{"formula": "WGeSi", "sg": "I4mm", "xc": "DFT-PBEsol", "heat of formation [eV per atom]": -0.21}
{"formula": "monoclinic ordered Pb2CSi0.5Ge0.5", "sg": "#6", "case": "1 + 1 superlattice", "xc": "PET-MAD-S 1.6 (machine-learned potential)", "heat of formation [eV per atom]": 1.02}
{"formula": "InGa3As2P2", "sg": "Pm", "case": "4 + 4 superlattice", "xc": "HSE06@PBE", "computed band-gap energy [eV]": 1.25}
{"formula": "BiSbSe3", "case": "2D form, two layers, turned 180°, Se over Sb", "xc": "vdW-DF-C09", "binding energy per unit area between the two layers [J m-2]": 0.402}
{"formula": "AgGaO2", "sg": "P3m1", "xc": "DFT-PBE", "average DOS within approximately ±0.4 eV of the Fermi level [states/eV per atom]": 0.162}
{"formula": "orthorhombic InAlCa", "sg": "#74", "case": "1 + 1 superlattice", "xc": "DFT (r2SCAN)", "crystal density [g cm⁻³]": 4.216, "average nearest-neighbor distance [angstrom]": 3.058, "lattice constant a [angstrom]": 5.710, "b [angstrom]": 6.065, "c lattice constant [angstrom]": 8.273, "mean bond length at the Al site for 6-fold coordination [angstrom]": 2.908}
{"formula": "K2PtSeS", "sg": "Pmmn", "case": "2 + 2 superlattice", "xc": "DFT-PBE", "me* [m₀]": 0.49}
{"formula": "calcite-type ScBO3", "xc": "DFT-PBEsol", "mean atomic volume [A^3/atom]": 10.0, "expt.": "volume 9.93 Å³/atom (diffraction)"}
{"formula": "In2Te3", "case": "sheet, two layers, turned 180°, Te over Te", "xc": "DFT (LDA)", "average DOS within approximately ±0.2 eV of the Fermi level [states/eV per atom]": 0.473}
{"formula": "SnSTe", "sg": "P3m1", "xc": "PBE+D3(BJ)", "heat of formation [eV per atom]": -0.25}
{"formula": "ordered In0.5Ga0.5S0.5Se0.5", "case": "2D form, two layers, turned 180°, Se over In", "xc": "RPBE+D3", "remark": "doubtful", "ionization potential (IP) [eV]": 6.25}
{"formula": "CoPdPtNi2", "sg": "Pc", "case": "2 + 2 superlattice", "xc": "DFT-PBEsol", "magnetic moment per atom [Bohr magnetons per atom]": 0.73}
{"formula": "tetragonal SnTaSr2O6", "sg": "#123", "xc": "SCAN", "remark": "doubtful: it includes the strain energy of another functional's geometry", "heat of formation [eV per atom]": -2.81}
{"formula": "L12 Ni3Ge", "xc": "r2SCAN+rVV10", "computed band-gap energy [eV]": 0.00}
{"formula": "trigonal Sc2GaN3", "sg": "#164", "xc": "hybrid DFT (HSE06)", "computed band-gap energy [eV]": 1.92}
{"formula": "ZrGeSi", "sg": "Fdd2", "xc": "RPBE", "remark": "doubtful: it includes the strain energy of another functional's geometry", "heat of formation [eV per atom]": -0.49}
{"formula": "B2S2Te", "case": "2D form, two layers, turned 180°, S over S", "xc": "DFT (LDA)", "average DOS within approximately ±0.2 eV of the Fermi level [states/eV per atom]": 0.315}
{"formula": "orthorhombic AlInScN3", "sg": "#44", "xc": "WC", "remark": "doubtful: it includes the strain energy of another functional's geometry", "heat of formation [eV per atom]": -1.16}
{"formula": "LuTlPI", "case": "sheet, two layers, parallel, Tl over Lu", "xc": "hybrid DFT (HSE06)", "remark": "doubtful: the run may have ended in a false, metastable or unconverged electronic or spin state", "EA [eV]": 3.91}
{"formula": "tetragonal LaCa", "sg": "#123", "case": "1 + 1 superlattice", "xc": "DFT-PBEsol", "mean atomic volume [A^3/atom]": 37.0}
{"formula": "monoclinic ordered Zn0.25Cd0.25Hg0.5S", "sg": "#6", "case": "3 + 3 superlattice", "xc": "PBE0@PBE", "remark": "doubtful: differences from other cells or methods may come from unequal k-meshes, smearings or other settings", "computed band-gap energy [eV]": 2.03}
{"formula": "monoclinic ordered Ga0.5Al0.5As0.5P0.5", "sg": "#6", "case": "1 + 1 superlattice", "xc": "DFT-PBEsol", "crystal density [g cm⁻³]": 3.916, "average nearest-neighbor distance [angstrom]": 2.384, "lattice constant a [angstrom]": 6.452, "b [angstrom]": 3.923, "c lattice constant [angstrom]": 6.788, "lattice angle β of the conventional cell [deg]": 90.00}
{"formula": "Tl2O", "case": "2D form", "xc": "DFT-PBEsol", "EA [eV]": 4.12}
{"formula": "AlGaAs2", "sg": "P3m1", "case": "1 + 1 superlattice", "xc": "PBE+D3", "hole effective mass (harmonic mean over directions) [m₀]": 0.181}